- W₄SeTe₇ [Cm], +1.6% [001] uniaxial strain: DD-RSH-CAM calculated smallest direct gap 1.121 eV
- GaIn₃As₄ [Pmm2]: HISS calculated smallest direct gap 0.936 eV [measured: In0.75Ga0.25As (alloy, F-43m): band gap 0.57 eV (12 K, band-to-band photoluminescence peak)]